DFT results

Crystal; Symmetry; lab value; Functional; Average volume per atom [Å³/atom]
HfZrGeSiO8; #82; -; SevenNet-l3i5+D3(BJ) (machine-learned potential); 10
HfZr5N4; Pm; -; DFT (r2SCAN); 14
GaPSe4; #82; -; PET-OMat-S (machine-learned potential); 28
MgFeF4; #65; -; PET-OMat-S (machine-learned potential); 12
Mg2BeCd2Te5; #160; -; PET-OMat-S (machine-learned potential); 33
Pb2TeS; #12; -; PET-OMAD-S (machine-learned potential); 29
Lu3AlO6; #8; -; MACE-MPA-0 (machine-learned potential); 14
YTaSi2; #26; -; MACE-MPA-0 (machine-learned potential); 18
Al3Ag; #221; -; MACE-MPA-0 (machine-learned potential); 17
Sc2InAlN4; Pmmm; -; AM05; 11
LaLuTaAsO8; #8; -; MACE-MPA-0 (machine-learned potential); 13
chalcopyrite ZnGeAs2; I-42d; volume = 22.40 Å³/atom (diffraction); PET-OMat-S (machine-learned potential); 24
VCoSi; #216; VCoSi (Pnma): volume = 12.23 Å³/atom (293 K, diffraction); DFT (r2SCAN); 13
Sr3As4; #43; volume = 28.30 Å³/atom (diffraction); DFT-PBEsol; 28
Al3Ga5N8; #119; -; DFT (r2SCAN); 11
Ge3Si; #160; -; DFT (r2SCAN); 22